Computed values

1. (001) TiSiAs surface (P4/nmm, #129): DFT (r2SCAN) surface energy γ 0.81 J/m2
2. Bi2O3 (P42/n): DFT (r2SCAN) volume 17.1 Å³ per atom; vs experiment: Bi2O3 (P-421c): volume = 16.88 Å³/atom (diffraction)
3. BaMg16Zn15Te32 (C2, #5): HSEsol volume 31.1 Å³ per atom
4. (010) CdAl16Sn7O32 surface (Pm, #6): DFT (r2SCAN) (remark: perhaps lowered by a distortion) surface energy γ 0.99 J/m2
5. (01-12) ZnSnF6 surface (R-3, #148): r²SCAN+rVV10 E_vac − E_VBM 10.27 eV
6. Ba6La3Cu6Ta3O25 (Pmmm, #47): DFT (r2SCAN) density 7.46 g/cm³, formation energy ΔEcp relative to the most competing phases 3 meV per atom, E_coh 5.91 eV atom⁻¹, density of states at the Fermi energy 0.09 per eV per atom
7. Pt7RhO15F (P3_1, #144): B3LYP magnetic moment 0.00 Bohr magnetons per atom
8. Zn47Cr15Sn2N64 (Cm): DFT (r2SCAN) magnetic moment 0.00 Bohr magnetons per atom
9. SrScHf2N4 (R-3m, #166): DFT (r2SCAN) volume 12.8 Å³ per atom
10. ordered AlSb0.5P0.5 (I-42d, #122): r²SCAN+rVV10 density 3.52 g/cm³, formation energy ΔEcp relative to the most competing phases 36 meV per atom, E_coh 3.90 eV atom⁻¹
11. K2AcF5 (Cmcm, #63): DFT (r2SCAN) volume 19.0 Å³ per atom
12. LiZr7Zn8 (P4/mmm, #123): DFT (r2SCAN) density 6.75 g/cm³, formation energy ΔEcp relative to the most competing phases 33 meV per atom, E_coh 3.60 eV atom⁻¹, density of states at the Fermi energy 0.53 per eV per atom